triclinic VNICl₃ (P1̄) | HSE06 hybrid DFT | calculated lowest direct bandgap: 2.42 eV | calculated Eg^SOC: 2.29 eV
orthorhombic caesium orthovanadate (Pnma) | r2SCAN meta-GGA | calculated lowest direct bandgap: 4.25 eV
MgZnO2 (P3m1) | HSE06 hybrid DFT | calculated lowest direct bandgap: 3.54 eV | calculated Eg^SOC: 3.52 eV; vs experiment: MgZnO2 (alloy, P63mc): band gap 4.5 eV (film)
monoclinic K₃Mg₂PaSe₆ (C2/m) | HSE06 hybrid DFT | calculated lowest direct bandgap: 2.91 eV | calculated Eg^SOC: 2.72 eV | calculated SOC-corrected minimum direct gap: 2.73 eV
Cu2NiInS4 (I-42m) | HSE06 hybrid DFT | calculated lowest direct bandgap: 0.41 eV
orthorhombic NaAgCdCl₄ (Imma) | HSE06 hybrid DFT | calculated lowest direct bandgap: 3.96 eV | calculated Eg^SOC: 3.89 eV
ZrOS (P213) | HSE06 hybrid DFT | calculated lowest direct bandgap: 4.24 eV | calculated Eg^SOC: 3.50 eV
trigonal DyErAg₂O₄ (P3̄m1) | HSE06 hybrid DFT (remark: 4f levels left out) | calculated lowest direct bandgap: 4.23 eV
Cs2TcI2Br4 (I4/mmm) | r2SCAN+rVV10 | calculated lowest direct bandgap: 1.53 eV | calculated Eg^SOC: 1.29 eV
tetragonal Sr₂YCu₂CrO₈ (P4/mmm) | HSE06 hybrid DFT | calculated lowest direct bandgap: 0.43 eV
rhombohedral Ni₁₅O₁₆ (R3̄m) | HSE06 hybrid DFT | calculated lowest direct bandgap: 1.67 eV
SrFeTeO6 (C2) | HSE06 hybrid DFT | calculated lowest direct bandgap: 1.71 eV | calculated Eg^SOC: 1.61 eV
trigonal Pu(HPO₃)₂ (P3̄m1) | r2SCAN+rVV10 | calculated lowest direct bandgap: 1.60 eV | calculated Eg^SOC: 1.37 eV
trigonal LaCuZnP₂ (P3m1) | HSE06 hybrid DFT | calculated lowest direct bandgap: 1.34 eV | calculated Eg^SOC: 0.48 eV
monoclinic K₃Y₂NpS₆ (C2/m) | HSE06 hybrid DFT | calculated lowest direct bandgap: 2.08 eV
triclinic CsHP₂O₆ (P1̄) | HSE06 hybrid DFT | calculated lowest direct bandgap: 7.25 eV | calculated Eg^SOC: 7.24 eV
orthorhombic Rb₂NiWS₄ (Fddd) | HSE06 hybrid DFT | calculated lowest direct bandgap: 1.95 eV | calculated Eg^SOC: 1.58 eV | calculated SOC-corrected minimum direct gap: 1.94 eV
triclinic Y(SeO₃)F (P1̄) | HSE06 hybrid DFT | calculated lowest direct bandgap: 5.77 eV | calculated Eg^SOC: 5.69 eV
tetragonal MnInBr₂F (P4/mmm) | HSE06 hybrid DFT | calculated lowest direct bandgap: 1.72 eV
TlPbYCl6 (P-31c) | HSE06 hybrid DFT | calculated lowest direct bandgap: 4.98 eV | calculated Eg^SOC: 4.22 eV | calculated SOC-corrected minimum direct gap: 4.24 eV
rhombohedral C₁₈H₆Mg₃O₁₂ (R3̄) | r2SCAN+rVV10 | calculated lowest direct bandgap: 3.55 eV
triclinic C₁₈H₁₆O₆ (P1̄) | HSE06 hybrid DFT | calculated lowest direct bandgap: 2.48 eV | calculated Eg^SOC: 2.12 eV
monoclinic NaFeUN₃ (P2₁/m) | HSE06 hybrid DFT | calculated lowest direct bandgap: 2.36 eV
rhombohedral PbIn₂SnCl₆ (R3) | HSE06 hybrid DFT | calculated lowest direct bandgap: 3.54 eV | calculated Eg^SOC: 3.04 eV | calculated SOC-corrected minimum direct gap: 3.21 eV